First-principles data

Cu2GeBr4 (space group Cmmm)
functional: r²SCAN+rVV10
atomic volume: 25.3 Å³ per atom

LuCu5S4 (space group P2/c)
functional: DFT-PBE
net magnetic moment μ: 0.00 Bohr magnetons per atom

TaB2 (space group R-3m)
functional: DFT (r2SCAN)
formation energy per atom: -0.70 eV per atom
expt.: TaB2 (AlB2 type, P6/mmm): formation enthalpy = -52 kcal/mol (298 K)

AgTe (space group Cmcm)
functional: DFT-PBE
atomic volume: 29.3 Å³ per atom
expt.: AgTe (Pnma): volume = 25.74 Å³/atom (diffraction)